Simulation summary

BN (boron nitride) (space group Fmm2, #42), C at the N position (C_N), 1 in 12; PBE; M_tot per cell: 1 μ_B; largest atomic spin magnetic moment: 0.178 μ_B
rhombohedral yttrium oxyfluoride(0001) surface (space group R-3m, #166), 18.8 Å film; PBEsol; average nearest-neighbor distance: 2.294 Å; slab thickness between the outermost nuclei: 17.09 Å; closest atom–atom distance: 2.248 Å
cubic strontium disilicide; PBEsol; mean atomic volume: 22.8 Å³ per atom; vs measured: volume 23.04 Å³/atom (diffraction)
Zr2Ti2VN5 (space group Imm2); vdW-DF-cx; electronic density of states near the Fermi level (within about 0.4 eV): 0.513 states/eV per atom; spin polarization ratio near the Fermi energy: 7.02 %; largest atomic spin magnetic moment: 0.431 μ_B
C54 titanium disilicide; PBE; mean atomic volume: 14.2 Å³ per atom; vs measured: volume 14.14 Å³/atom (diffraction)
monoclinic hafnium oxide(001) surface, 5.2 Å film; PBEsol; surface energy γ: 1.45 J/m^2
W2MoSi6 (space group Fmmm), neutral Si vacancy (next to 3 Mo, 5 Si and 2 W), 27-atom cell; PBEsol; electronic density of states near the Fermi level (within about 0.4 eV): 0.350 states/eV per atom
CaSrSTe (space group R3m, #160); PBE; a: 4.384 Å; unit cell dimension c: 21.72 Å